DFT results

HSE06 predicts that the (100) facet of layered perovskite NaLaTiO4 (t_film = 7.5 Å) has a calculated Eg^dir of 4.739 eV.

HISS gives the (11-20) facet of RbHgTlCl6 (rubidium mercury thallium chloride) (P312, no. 149) (t_film = 3.4 Å) a calculated Eg^dir of 4.727 eV.

N12-SX gives the (11-20) facet of ordered In0.25Al0.75As0.75Sb0.25 (P3m1, no. 156) (t_film = 6.2 Å) a calculated Eg^dir of 1.345 eV.

HSE06 gives the (010) facet of Na5InO4 (sodium indium oxide) (Pmmn, no. 59) (t_film = 7.6 Å) a calculated Eg^dir of 2.601 eV.

PBEsol gives the (11-20) facet of HgZn2Te3 (mercury zinc telluride) (P3m1, no. 156) (t_film = 8.8 Å) a calculated Eg^dir of 1.305 eV.

HISS+SOC gives InGa4Sb5 (I-4) a calculated Eg^dir of 0.661 eV.

When bulk AgCd2GaSe4 (Pmn21) is measured, the band gap is 1.7 eV (293 K, optical absorption edge). r2SCAN gives the (010) facet of AgCd2GaSe4 (silver cadmium gallium selenide) (Cm, no. 8) (t_film = 4.2 Å) a calculated Eg^dir of 2.170 eV.

HSE12s gives the (100) facet of RbNa2SbO4 (I-42m, no. 121) (t_film = 8.9 Å) a calculated Eg^dir of 4.455 eV.

r²SCAN+rVV10 gives BeTlSbCl6 (P3, no. 143) a calculated Eg^dir of 4.095 eV.

HSE06 predicts that the (110) facet of CdSnO2 (cadmium tin oxide) (P21/m, no. 11) (t_film = 8.3 Å) has a calculated Eg^dir of 2.130 eV.

HSE06 predicts that the (11-20) facet of KZnP (potassium zinc phosphide) (P63/mmc, no. 194) (t_film = 8.1 Å) has a calculated Eg^dir of 2.053 eV.

HSE06 predicts that the (100) facet of Rb2HOBr (P21/m, no. 11) (t_film = 13.1 Å) has a calculated Eg^dir of 4.547 eV.

HSEsol predicts that the (010) facet of IrSiTe (P21/c, no. 14) (t_film = 12.5 Å) has a calculated Eg^dir of 0.648 eV.

r2SCAN predicts that the (111) surface of Ba2OsH6 (Fm-3m) (4.6 Å film) has a calculated Eg^dir of 1.880 eV.

As measured, bulk Sc2Se3 (Fddd) has a band gap of 2.13 eV. HSE06+D3 predicts that an isolated sheet of scandium sesquiselenide (R-3m, no. 166) (number of layers: 3) has a calculated Eg^dir of 2.861 eV.

HSE06 gives a film, in (11-20) orientation, of barium fluorotitanate (approximately 7 Å thick) a calculated Eg^dir of 7.020 eV.

HSE06 gives the (001) facet of indium orthovanadate-V (t_film = 4.9 Å) a calculated Eg^dir of 4.337 eV.

HISS+SOC gives the (100) facet of Cs2CdGeTe4 (I-42m, no. 121) (t_film = 13.5 Å) a calculated Eg^dir of 1.858 eV.

HISS gives CsHgBrI2 (P21/m) a calculated Eg^dir of 3.666 eV.

HSE06 predicts that the (100) facet of NaAgN2O4 (Fdd2, no. 43) (t_film = 7.7 Å) has a calculated Eg^dir of 3.815 eV.

r²SCAN+D3(BJ)-ATM predicts that the (100) facet of KAg2VO4 (potassium silver vanadium oxide) (I-42m, no. 121) (t_film = 11.6 Å) has a calculated Eg^dir of 1.348 eV.

HISS predicts that Rb2Cd2SSe2 (C2/m, no. 12) has a calculated Eg^dir of 2.639 eV.

In the lab, MgZn2O3 (alloy, P63mc) shows a band gap of 3.99 eV (film, optical transmission). r2SCAN predicts that the (11-20) surface of MgZn2O3 (P-3m1) (4.5 Å film) has a calculated Eg^dir of 0.285 eV.

HSE06 gives the (010) facet of Cs2AgNbS4 (cesium silver niobium sulfide) (Fddd, no. 70) (t_film = 14.1 Å) a calculated Eg^dir of 2.786 eV.

BEEF-vdW gives the (010) surface of CaO3 (Aea2) (9.1 Å film) a calculated Eg^dir of 2.777 eV.

r²SCAN+rVV10 gives a sheet of PdSnSe4 (P2/m) (2 layers) a calculated Eg^dir of 0.809 eV.

HISS predicts that ordered Mg0.4Cd0.6S0.2Se0.8 (R3m, no. 160) has a calculated Eg^dir of 2.409 eV and an orientationally averaged effective hole mass (harmonic average) of 0.449 m_0.

HSE06 predicts that the (11-20) surface of MgPbSe2 (R3m) (8.0 Å film) has a calculated Eg^dir of 2.627 eV.

HSE06 gives ordered Hg0.2Zn0.8S0.4Te0.6 (R3m, no. 160) a calculated Eg^dir of 0.268 eV.

HSE12s+SOC gives the (100) surface of Ba2MgF6 (I4/mmm) (4.0 Å film) a calculated Eg^dir of 8.706 eV.

HSEsol predicts that the (11-20) facet of Pb3SnO6 (lead tin oxide) (R-3, no. 148) (t_film = 5.9 Å) has a calculated Eg^dir of 2.561 eV.

HISS predicts that an isolated sheet of NbPo2H (R3m, no. 160) (1 ML) has a calculated Eg^dir of 2.265 eV.